DFT results

Q: What does DFT-r2SCAN give for Ga₂B₃P₅O₂₀ in C2?
A: The density is 2.96 g/cm³, the energy above competing phases is 15 meV/atom and the cohesive energy is 5.66 eV/atom.

Q: What does DFT-PBEsol give for BeV2O6 in I4/mmm?
A: The magnetic moment is 0.0 μB per atom.

Task: estimate the DFT-HSE06 result for PbZnIn₂Se₄ in Cmc2₁.
Answer: calculated band gap 1.0 eV

Task: estimate the r²SCAN+U fit to orders result for Li₃FeO₄ in I4̄2m (transition: Curie).
Answer: mean-field Curie temperature by the fit to orders 90 K, Curie-Weiss temperature by the fit to orders 90 K, magnon bandwidth by the fit to orders 28 meV and spin-wave stiffness by the fit to orders 69 meV Å²

Q: What does r²SCANh give for Cs₂NbOBr₅ in I4mm?
A: The formation energy is -1.8 eV per atom.

Task: estimate the DFT-PBE result for Sc4MnSi4 in C2/m.
Answer: density 3.68 g/cm³, energy above competing phases 4 meV/atom, cohesive energy 5.05 eV/atom and states at Fermi level 0.57 per eV per atom

Q: What does DFT-r2SCAN give for BaPt₂Ag₃ in P6/mmm?
A: The formation energy is -0.3 eV per atom.

Q: What does DFT-r2SCAN give for Ra₂AgO₃ in P1̄ (remark: the magnetic order is undecided)?
A: The magnetic moment is 0.0 μB per atom.

Task: estimate the DFT-r2SCAN result for Ga4PbBi5 in R3m.
Answer: density 7.58 g/cm³, energy above competing phases 32 meV/atom, cohesive energy 2.55 eV/atom and states at Fermi level 0.17 per eV per atom

Task: estimate the DFT-HSE06 result for Li3CuS2 in I-42d.
Answer: formation energy -1.2 eV per atom

Task: estimate the DFT-r2SCAN result for BeMoO₄ in I4̄.
Answer: magnetic moment 0.0 μB per atom

Task: estimate the DFT-r2SCAN result for antifluorite Ir₂P.
Answer: bulk modulus 303 GPa
When it is measured, the bulk modulus is 306 GPa (cubic anti-fluorite (CaF2-type), 300 K, synchrotron powder XRD in diamond anvil cell).